First-principles data

PBE predicts that NbCuCs2Se4 (Fddd) has a net spin moment of 0.0 μB per atom.
PBE predicts that SnCoLa (Pnma) has a volume per atom of 22 A^3/atom.
PBE predicts that CoFeB (Ima2) has a highest magnetic moment on any atom of 2.04 μ_B, a saturation magnetization of 1.35 T, a modulus of the electron spin polarization P(EF) of 12 % and an energy of the lowest non-ferromagnetic order relative to the ferromagnetic state of 80 meV per magnetic atom.
PBE gives Hg2SO4 (P2/c) a theoretical density of 6.37 g/cm³, an energy relative to the most stable decomposition products of -94 meV per atom and an atomisation energy per atom of 3.21 eV per atom.
r2SCAN predicts that TiSrGeO5 (C2/c) has a volume per atom of 13 A^3/atom. Experiment gives TiSrGeO5 (P21/c) a volume of 12.75 Å³/atom (diffraction).
r2SCAN gives Ag3KSe2 (C2/m) a computed lowest direct bandgap of 0.39 eV.
r2SCAN+U predicts that NiMgLa2O6 (C2/m) has a theoretical density of 6.65 g/cm³ and an energy relative to the most stable decomposition products of -9 meV per atom.
r2SCAN+rVV10 gives SnCsBr2Cl (Pnma) a net spin moment of 0.0 μB per atom.
r2SCAN gives V2SrBa2O8 (R-3m) a theoretical density of 4.91 g/cm³, an energy relative to the most stable decomposition products of 16 meV per atom and an atomisation energy per atom of 6.04 eV per atom.
PBE predicts that Mg4Gd3Sr2 (I4/mmm) has a volume per atom of 32 A^3/atom.
PBE gives Lu2Ba3O5Cl2 (I4/mmm) a formation energy of -3.0 eV per atom.
HSE06 gives TaKN2 (Pna21) a computed lowest direct bandgap of 3.66 eV. In experiments on TaKN2 (Pbca), the band gap is 2.5 eV (powder, diffuse reflectance).
PBE gives CrCs4S4 (I-43m) a theoretical density of 1.99 g/cm³, an energy relative to the most stable decomposition products of 53 meV per atom and an atomisation energy per atom of 3.09 eV per atom.
HSE06 gives PtHgCs2Cl6 (I4/mmm) a computed energy band gap of 2.6 eV.
PBE gives OsCr (P-3m1) (spin-paired calculation) a computed energy band gap of 0.0 eV.
HSE06 gives GaTlCs2F6 (P-3m1) a computed lowest direct bandgap of 5.89 eV.